compound	space group	case	measured	functional	magnetic moment per atom [Bohr magnetons per atom]
FeSi	P63/mmc, no. 194	input structure: wurtzite (B4)	FeSi (phase not stated): saturation moment per atom = 0.1 μB (5 K, disordered alloy, per Fe atom, magnetisation measurements)	GGA-PBEsol	0.65
LiFeHfO4	I-4m2, no. 119	-	-	PBE+U	0.00
ScFe2	Fd-3m	-	ScFe2 (P63/mmc): net moment = 0.967 μB/atom (at 4.2 K, by magnetometry)	WC	0.84
La5CoSb3	P63/mcm, no. 193	-	-	GGA-PBE	0.00